Calculated properties

| crystal | space group | system | method | remark | result | measured |
|---|---|---|---|---|---|---|
| tetragonal CuCdO₂ | I-42d | - | r2SCAN-L | doubtful: it includes the strain energy of another functional's geometry | formation energy from the elements -0.81 eV per atom | - |
| trigonal In₂SeS | P-3m1 | - | PET-OMAD-S+D3(BJ) (machine-learned potential) | without LO-TO splitting | highest phonon wavenumber at q = 0 (without LO–TO splitting) 287 cm⁻¹ | - |
| cubic Cu₇Fe | Fm-3m | - | HSE06 | not the ground state | formation energy from the elements 0.13 eV per atom | - |
| monoclinic Al₂GaScN₄ | Pm | Pm order with 62% unlike pairs | AM05 | doubtful: it includes the strain energy of another functional's geometry | relative energy vs. the Pm ordering with 46% heteroatomic pairs -16.41 meV per atom | - |
| orthorhombic Cr₂Zr₂CN₃ | Imm2 | on the lattice of Zr2Mo2CN3 | PBEsol | - | net magnetic moment μ 0.14 Bohr magnetons per atom | - |
| tetragonal Ga₂CuIr₂CrTi₂ | P-4m2 | +0.5% uniaxial strain along [100] | PBEsol | - | volume per atom 13.7 Å³/atom | - |
| MgGeP2 | I-42d | at 3 GPa | PBEsol | - | volume per atom 21.1 Å³/atom | - |
| Ca2Co3Cd | R-3m | spins parallel | r2SCAN | - | net magnetic moment μ 0.64 Bohr magnetons per atom | - |
| monoclinic SnGe₄Si₇ | Cm | -1% biaxial strain in the (010) plane | GFN1-xTB (tight binding) | - | volume per atom 23.2 Å³/atom | - |
| trigonal AlCsSe₂O₈ | P-3m1 | at 8 GPa | r2SCAN | - | median optical transition energy 12.13 eV | - |
| orthorhombic Zn₃MgSTe₃ | Amm2 | -2% uniaxial strain along [100] | GW (G₀W₀@PBE) | - | computed minimum vertical band gap 1.278 eV | - |
| scheelite-type strontium molybdate | - | at 8 GPa | PBEsol | doubtful | mh* (harmonic average over directions) 2.242 m₀ | - |
| orthorhombic Ga₂SSe₂ | Immm | - | PBEsol | - | volume per atom 20.4 Å³/atom | - |
| tetragonal Rh₅RuTi₂ | I4/mmm | - | PBEsol | - | volume per atom 13.7 Å³/atom | - |
| orthorhombic PdNO₂F₆ | Cmmm | - | SCAN | - | net magnetic moment μ 0.10 Bohr magnetons per atom | - |
| monoclinic C₂H₇NS | Cc | at 3 GPa | r2SCAN+D3(BJ) | - | volume per atom 8.0 Å³/atom | C2H7NS (Cc) at ambient pressure: volume 9.54 Å³/atom (193 K, diffraction) |
| GeMgSe2 | Cmc21 | - | PBEsol | - | computed bandgap 0.19 eV | - |
| tetragonal Co₂FeGe | P4/mmm | +0.8% biaxial strain in the (001) plane | TM | - | density of electronic states g(E) within roughly 0.2 eV on either side of the Fermi level 0.454 states/eV per atom; average band velocity magnitude at EF 3.859 10⁵ m/s; spin polarization P close to the Fermi level -15.26 %; maximum local spin moment 2.808 μ_B | - |
| tetragonal Ga₅Mn₂ | P4/mbm | +2.4% biaxial strain in the (110) plane | PBEsol | - | cell length a 8.706 Å; unit cell dimension c 2.712 Å; D_calc 7.413 g/cm3; average distance from each atom to its closest neighbor 2.599 Å; shortest Ga nearest-neighbour distance 2.553 Å; distance from gallium to the furthest atom in its first coordination sphere 2.878 Å | unstrained Ga5Mn2 (Mn2Hg5 type, P4/mbm): a = 8.803, c = 2.694 Å |
| tetragonal BiY₂O₂ | I4/mmm | - | HSE06 | - | formation energy from the elements -2.85 eV per atom | - |
| triclinic BiNa₂LaS₄ | P-1 | -3% uniaxial strain along [001] | r2SCAN | - | distance from sodium to the furthest atom in its first coordination sphere 3.065 Å; mean strain normal to the load axis 0.680 % | - |
| tetragonal Cd₄MgO₅ | I4/m | -1% uniaxial strain along [100] | HSE06 | - | unit cell dimension c 4.652 Å; D_calc 7.401 g/cm3; average distance from each atom to its closest neighbor 2.219 Å; shortest Mg nearest-neighbour distance 2.141 Å; distance from magnesium to the furthest atom in its first coordination sphere 2.326 Å; mean strain normal to the load axis 0.341 % | - |
| tetragonal Sc₅PSe₄ | I4/m | at 4 GPa | SG4 | - | volume per atom 18.6 Å³/atom | - |
| monoclinic Os₂Y₂CGe₂ | C2/m | on the lattice of Y2Fe2CGe2 | r2SCAN | - | density of electronic states g(E) within roughly 0.2 eV on either side of the Fermi level 0.410 states/eV per atom | - |
| orthorhombic Au₂Ni₃Ti | Cmmm | - | PET-OMat-S (machine-learned potential) | without LO-TO splitting | highest phonon wavenumber at q = 0 (without LO–TO splitting) 257 cm⁻¹ | - |
| trigonal Pt₉FeMn₂ | P-3m1 | - | rVV10 | - | density of electronic states g(E) within roughly 0.4 eV on either side of the Fermi level 0.849 states/eV per atom; spin polarization P close to the Fermi level 1.35 %; maximum local spin moment 3.685 μ_B | - |
| rock-salt yttrium nitride | Fm-3m | -1.5% biaxial strain in the (111) plane, other dimensions held | GW (G₀W₀@r2SCAN) | - | computed bandgap 0.71 eV | unstrained YN (Fm-3m): band gap 1.5 eV |
| rhombohedral TiCoCl₆ | R-3 | on the lattice of MnTiCl6 | PBEsol | - | computed bandgap 0.00 eV | - |
| monoclinic GaTa₂Cl₆ | C2/m | - | r2SCAN+rVV10 | - | D_calc 5.141 g/cm3; average distance from each atom to its closest neighbor 2.553 Å; cell length a 12.79 Å; length of lattice vector b 3.317 Å; unit cell dimension c 10.56 Å; β angle of the conventional unit cell 111.8 ° | - |
| orthorhombic CrAsSe | Pca2₁ | spins parallel | HSE06 | - | computed bandgap 1.73 eV | - |
| Ba3Sr3Ir3Al2Ga | Cm | -0.8% uniaxial strain along [010] | r2SCAN | - | density of electronic states g(E) within roughly 0.4 eV on either side of the Fermi level 0.764 states/eV per atom; strain energy 0.329 meV per atom; longitudinal stress in uniaxial tension (+) or compression (−) -0.350 GPa | - |
| triclinic vanadium pentoxide (V₂O₅) | P-1 | - | GLLB-SC | doubtful | conduction-band effective mass 3.04 m₀ | - |